DFT results

With DFT-PBE, we obtain for Heusler AlMn2V (remark: doubtful) a mean density of states in a window of roughly ±0.2 eV centred on EF of 0.730 states/eV per atom, an average band velocity magnitude at EF of 2.105 10⁵ m/s, a spin polarisation of the electronic states near the Fermi level of -96.02 %, a largest local magnetic moment (spin contribution) of 1.421 μB, a direction-averaged Drude plasma frequency of 2.872 eV and a (ρλ)_avg over directions of 14.00 10⁻¹⁶ Ω m². Measurements on AlMn2V (Fm-3m) find an ordered moment of 1.5 μB (for Mn, give or take 0.3, by neutron diffraction).
With DFT-PBE, we obtain for NbRuO4 in No. 65 a mean density of states in a window of roughly ±0.2 eV centred on EF of 0.673 states/eV per atom, a spin polarisation of the electronic states near the Fermi level of -20.13 % and a largest local magnetic moment (spin contribution) of 0.265 μB.
Calculations on niobium disulfide in No. 194 (under 8 GPa pressure) with DFT-PBEsol yield a mean density of states in a window of roughly ±0.2 eV centred on EF of 0.831 states/eV per atom.
With DFT-PBEsol, we obtain for Re3As2S3 in No. 189 (lattice parameters set to Re3P2S3 values) a mean density of states in a window of roughly ±0.2 eV centred on EF of 0.638 states/eV per atom.
Calculations on TiZrHfN3 in No. 156 with WC yield a mean density of states in a window of roughly ±0.2 eV centred on EF of 0.329 states/eV per atom.
Calculations on ordered AgAsS1.5Te1.5 in No. 8 (+1% equibiaxial strain in (001)) with LAK yield a mean density of states in a window of roughly ±0.2 eV centred on EF of 0.334 states/eV per atom.
Calculations on Zr3CN in R-3 (-1.6% uniaxial strain along [0001]) with DFT-PBE yield a mean density of states in a window of roughly ±0.2 eV centred on EF of 0.736 states/eV per atom.
Calculations on NbWMo2 in Cmm2 with DFT-PBEsol yield a mean density of states in a window of roughly ±0.2 eV centred on EF of 0.481 states/eV per atom and an average band velocity magnitude at EF of 6.866 10⁵ m/s.
With DFT (r2SCAN), we obtain for NiCoHfSi2 in No. 67 a mean density of states in a window of roughly ±0.2 eV centred on EF of 0.525 states/eV per atom.
With DFT-PBEsol, we obtain for rammelsbergite (NiAs2) in Pnnm (+2.4% biaxial strain in the (001) plane, other dimensions held) a mean density of states in a window of roughly ±0.2 eV centred on EF of 0.426 states/eV per atom, an energy relative to the unstrained structure of 16.00 meV atom⁻¹ and a direction-averaged in-plane stress σip (positive for tension) of 6.483 GPa.
Calculations on B2 cobalt monosilicide with SCAN yield a mean density of states in a window of roughly ±0.2 eV centred on EF of 0.285 states/eV per atom, an average band velocity magnitude at EF of 4.014 10⁵ m/s, a spin polarisation of the electronic states near the Fermi level of -38.07 % and a largest local magnetic moment (spin contribution) of 0.926 μB.
Calculations on OsVTa2 in No. 225 with DFT (r2SCAN) yield a mean density of states in a window of roughly ±0.2 eV centred on EF of 0.607 states/eV per atom and an average band velocity magnitude at EF of 4.601 10⁵ m/s.
With DFT-PBEsol, we obtain for CuO in P42/mmc (-1.2% uniaxial strain along [001]) a mean density of states in a window of roughly ±0.2 eV centred on EF of 0.545 states/eV per atom and an average band velocity magnitude at EF of 3.052 10⁵ m/s.
Calculations on Ni5Fe in No. 164 (under 8 GPa pressure) with DFT-PBE yield a mean density of states in a window of roughly ±0.2 eV centred on EF of 1.335 states/eV per atom, a spin polarisation of the electronic states near the Fermi level of -72.74 % and a largest local magnetic moment (spin contribution) of 2.482 μB.
Calculations on SnZr2O3 in No. 187 (lattice parameters set to Zr2GeO3 values) with DFT-PBEsol yield a mean density of states in a window of roughly ±0.2 eV centred on EF of 0.446 states/eV per atom.
Calculations on double perovskite barium iron molybdate (+0.75% [111] uniaxial strain) with DFT-PBEsol yield a mean density of states in a window of roughly ±0.2 eV centred on EF of 0.193 states/eV per atom, a spin polarisation of the electronic states near the Fermi level of -100 %, a largest local magnetic moment (spin contribution) of 3.693 μB, an energy relative to the unstrained structure of 0.468 meV atom⁻¹ and a longitudinal stress in uniaxial tension (+) or compression (−) of 1.723 GPa. When Ba2FeMoO6 (Fm-3m) is measured, the ordered moment is 4.1 μB (for Fe, give or take 0.1, at 10 K, by neutron diffraction, on a powder).